1. ReNbTe4 (space group P-6m2), at 4 GPa: LDA cell volume per atom 23 Å^3/atom
2. 2H-WSe2 (space group P63/mmc), -3% biaxial strain in the (0001) plane: GFN1-xTB (tight binding) cell volume per atom 18 Å^3/atom [experiment: unstrained WSe2 (P63/mmc): volume 20.26 Å³/atom (diffraction)]
3. rock-salt ScN (space group Fm-3m): PBEsol cell volume per atom 11 Å^3/atom [experiment: volume 11.46 Å³/atom (diffraction)]
4. BeCd3S3Se (space group R3m): PBEsol cell volume per atom 23 Å^3/atom
5. orthorhombic TiVN2 (space group #25): r2SCAN cell volume per atom 9 Å^3/atom
6. orthorhombic CuBiS2 (space group #62), +1.5% axial strain in the [100] direction: PBE cell volume per atom 23 Å^3/atom [experiment: unstrained CuBiS2 (Pnma): volume 21.85 Å³/atom (diffraction)]
7. CdZn2Te3 (space group P63mc): r2SCAN cell volume per atom 31 Å^3/atom
8. trigonal LiAgGa2O4 (space group #156), +2.4% axial strain in the [0001] direction: PBEsol cell volume per atom 12 Å^3/atom
9. tetragonal SrAl2TiO6 (space group #121): r2SCAN cell volume per atom 10 Å^3/atom
10. tetragonal K2SnGeCl6 (space group #123), P = 8 GPa: PET-OMAD-S (machine-learned potential) cell volume per atom 25 Å^3/atom
11. rh-indium(III) oxide, +0.5% equibiaxial strain in (10-10): PBE cell volume per atom 13 Å^3/atom [experiment: unstrained In2O3 (R-3c): volume 12.61 Å³/atom (diffraction)]
12. rhombohedral GaAlO3 (space group #148), P = 4.5 GPa: PBEsol cell volume per atom 9 Å^3/atom
13. rhombohedral Al2AsP (space group #166): PBE+D3(BJ) cell volume per atom 17 Å^3/atom
14. tetragonal IrCoNiSi6 (space group #107), P = 12 GPa: MACE-MPA-0 (machine-learned potential) cell volume per atom 13 Å^3/atom
15. hexagonal WReTe4 (space group #187), P = 0.5 GPa: rVV10 cell volume per atom 27 Å^3/atom
16. monoclinic Nb2PtNiSi2 (space group #11): PBE cell volume per atom 15 Å^3/atom
17. trigonal H2NiO2 (space group #164), -0.75% equibiaxial strain in (0001): rev-vdW-DF2 cell volume per atom 8 Å^3/atom [experiment: unstrained H2NiO2 (P-3m1): volume 7.80 Å³/atom (293 K, diffraction)]
18. orthorhombic In4As3Sb (space group #38), -3% equibiaxial strain in (001): PBEsol cell volume per atom 29 Å^3/atom
19. hexagonal nickel monosilicide (space group #194): GFN1-xTB (tight binding) cell volume per atom 14 Å^3/atom [experiment: NiSi (Pnma): volume 12.09 Å³/atom (diffraction)]
20. orthorhombic Mg3ZnO4 (space group #47), -3% axial strain in the [100] direction: rigid-ion Morse (force field) cell volume per atom 9 Å^3/atom
21. hexagonal Y2InGaO6 (space group #187), P = 3 GPa: LDA cell volume per atom 13 Å^3/atom
22. monoclinic Hf3ZrN4 (space group #12), +1.5% axial strain in the [010] direction: r2SCAN cell volume per atom 12 Å^3/atom
23. cubic KPb2O6I (space group #225): PBE cell volume per atom 16 Å^3/atom
24. Ca3Ni4As4 (space group I-43m): PBE cell volume per atom 18 Å^3/atom